Computed values

With r²SCAN, we obtain for CoOsSb4 (C2/m) a N(E_F) divided by the mean N(E) on the emptier side of 0.20 and an emptier-side mean DOS ⟨N(E)⟩ of 0.38 per eV per atom.

Calculations on La2O2Cl (P-3m1) with r2SCAN+rVV10 yield a formation energy from the elements of -3.33 eV atom⁻¹.

Calculations on Na2CaCdSb2 (Pmc21) with r2SCAN+rVV10 yield a formation energy from the elements of -0.74 eV atom⁻¹.

With r2SCAN+rVV10, we obtain for Rb2OsTaO6 (Imma) a density of 7.18 g/cm3, a formation energy ΔE_cp relative to the most competing phases of 24 meV atom⁻¹ and a cohesive energy per atom of 5.71 eV atom⁻¹.

Calculations on BiRuTcO6 (P312) with r²SCAN yield a net spin moment of 0.00 μB/atom.

Calculations on Ni9Ga7 (Pm-3m) with r²SCAN yield a compression modulus of 184 GPa.

Calculations on TiV3C4 (Pm-3m) with r²SCAN yield a formation energy from the elements of -0.63 eV atom⁻¹.

Calculations on Ni3Be2Zn3 (P4/mmm) with r²SCAN yield a modulus of rigidity of 65 GPa and a Young's modulus E of 168 GPa.

With r²SCAN, we obtain for Tl2AgCuTe2 (Pmn21) a V/N of 27.1 Å3/atom.

With GGA-PBE, we obtain for CsCl-type FeBe a net spin moment of 0.84 μB/atom.

With r²SCAN, we obtain for CaGeB2O6 (C2/c) a formation energy from the elements of -2.50 eV atom⁻¹.

Calculations on Cs2LiAgCl4 (I-42d) with HSE yield a computed minimum direct energy gap of 5.05 eV.

With r2SCAN+rVV10, we obtain for perovskite YTiO3 a largest atomic magnetic moment of 0.64 Bohr magnetons, a saturation magnetisation μ_0M_s of 0.20 T and a lowest energy among non-FM spin configurations, referenced to FM of 10.5 meV per magnetic atom. As measured, it has an ordered moment of 0.753 μB (for Ti, 2 K, neutron powder diffraction) and a net moment of 0.168 μB/atom (in a field of 7 T along the easy axis, at 5 K, by SQUID magnetometry, on a single crystal).

Calculations on Tl6Cr2O7 (P-6) with r²SCAN yield a formation energy from the elements of -1.18 eV atom⁻¹.

With r²SCAN, we obtain for EuAuGa3 (I4mm) a V/N of 20.4 Å3/atom.

Calculations on LuO(OH) (P21/m) with HSE yield a computed minimum direct energy gap of 5.63 eV.

Calculations on Ir2S3 (R-3c) with r²SCAN yield a compression modulus of 181 GPa.

With r2SCAN+rVV10, we obtain for K2BaSrSb2 (P-6m2) a computed minimum direct energy gap of 0.94 eV.

With r2SCAN+rVV10, we obtain for BaMgSn (P4/nmm) a compression modulus of 35 GPa.

With r²SCAN, we obtain for KAgNb2O6 (R3m) a net spin moment of 0.00 μB/atom.

With r²SCAN, we obtain for PbTa2O6 (P4/mmm) a density of 8.83 g/cm3, a formation energy ΔE_cp relative to the most competing phases of 60 meV atom⁻¹ and a cohesive energy per atom of 6.68 eV atom⁻¹.

Calculations on TlCuSe (P4/nmm) with vdW-DF3-opt2 yield a formation energy from the elements of -0.23 eV atom⁻¹. Measurements on it find a formation enthalpy of -81.37 kJ/mol (298 K, EMF of cells with a Cu+ solid electrolyte).

With DD-r2SCANH with spin-orbit coupling, we obtain for M-YTaO4 (C2/c) a computed band-gap energy of 6.71 eV. In the lab, it shows an optical gap of 5.0 eV (single crystal, absorption edge from Tauc plots of polarized transmittance).

With r²SCAN, we obtain for V4Os2BeGa (Pm) a V/N of 12.8 Å3/atom.